Computed values

Os3CuAl6 (space group P4/mmm) | derived from r2SCAN and from the RPA on formation and cohesion (on r2SCAN's orbitals) | absolute difference between the RPA and DFT formation energies 0.06 eV/atom
Heusler Rh2MnSn | r2SCAN | enthalpy of formation -0.6 eV/atom
tetragonal ThMn2B2 (space group I4/mmm), (116) surface plane | r2SCAN (remark: perhaps lowered by a distortion) | E_surf 1.9 J m-2
trigonal NiMnTe3 (space group P-3) | r2SCAN+rVV10 | enthalpy of formation -0.3 eV/atom
rhombohedral AgPdF3 (space group R-3c) | HSE06 | calculated band gap 3.4 eV
Mg2ZrAu (space group P3) | r2SCAN | V/N 20 Å^3/atom
tetragonal BaAgCuTiSe4 (space group I-4), (001) surface plane | r2SCAN | E_surf 0.2 J m-2
monoclinic NiTi2V2N3 (space group P21/m) | r2SCAN | maximum magnetic moment on an individual atom 1.26 μ_B
LiGa4GeSb3 (space group P-43m) | r2SCAN+D4 | magnetization M 0.0 Bohr magnetons per atom
monoclinic Ba3FeWN5 (space group C2/m) | r2SCAN | V/N 18 Å^3/atom
monoclinic CoGaAl (space group Cc) | r2SCAN | enthalpy of formation -0.2 eV/atom
tetragonal ReMn2AlC (space group P4/mmm) | r2SCAN | V/N 13 Å^3/atom
monoclinic K3CuSb2 (space group P21) | mBJ | calculated offset of the smallest direct gap above Eg from the modified Becke–Johnson (mBJ) potential 0.00 eV
rhombohedral Ag4ZnS3 (space group R-3m) | r2SCAN+rVV10 | V/N 19 Å^3/atom
trigonal BaTa3Zn5 (space group P-3m1) | r2SCAN (remark: the magnetic order is undecided) | magnetization M 0.0 Bohr magnetons per atom
alpha-Bi2O3 (space group P21/c) | G₀W₀@r2SCAN (with r2SCAN's spin-orbit coupling added) | calculated minimum direct band gap (G0W0+SOC) 3.38 eV | calculated Eg,dir − Eg (G0W0+SOC) 0.14 eV
cubic Ti3CrFe2N (space group Fd-3m) | r2SCAN | magnetization M 0.0 Bohr magnetons per atom
triclinic MgB12H9 (space group P1) | r2SCAN | enthalpy of formation -0.2 eV/atom
triclinic Ge3WN6 (space group P1) | r2SCAN | magnetization M 0.0 Bohr magnetons per atom
BiRuF7 (space group Pnnm) | r2SCAN+rVV10 | enthalpy of formation -2.2 eV/atom
MnFeB (space group P63mc), (10-11) surface, no spin | PBEsol | E_surf 3.4 J m-2
trigonal MnRhGa (space group P3m1) | r2SCAN | V/N 14 Å^3/atom
monoclinic YAl3S6 (space group C2/c) | r2SCAN+rVV10 | magnetization M 0.0 Bohr magnetons per atom
tetragonal Fe8GaGe (space group P4/m) | r2SCAN | maximum magnetic moment on an individual atom 2.73 μ_B | magnetic polarization J 1.98 T | abs(P(EF)) 48 % | FM stabilisation energy against the most favourable competing order 148 meV per magnetic atom
rhombohedral Sc2AlN3 (space group R3m) | r2SCAN | enthalpy of formation -1.8 eV/atom
orthorhombic Ti4GeN2 (space group Cmcm) | r2SCAN | V/N 12 Å^3/atom
orthorhombic Zr2IrPtGeSb (space group Pmm2) | r2SCAN | G-modulus 70 GPa | E-modulus 184 GPa
trigonal Hf4CrC3P2 (space group P-3m1) | r2SCAN | magnetization M 0.0 Bohr magnetons per atom
monoclinic NiMo3Te3 (space group C2/m) | r2SCAN+rVV10 | magnetization M 0.0 Bohr magnetons per atom
rhombohedral TiV3C4 (space group R-3m) | r2SCAN | V/N 9 Å^3/atom
rhombohedral HgCdO2 (space group R-3m) | r2SCAN+rVV10 | V/N 16 Å^3/atom; vs lab value: HgCdO2 (C2/m): volume 15.04 Å³/atom (diffraction)
tetragonal Cr2VO6 (space group P42/mnm) | r2SCAN+U | G-modulus 115 GPa | E-modulus 296 GPa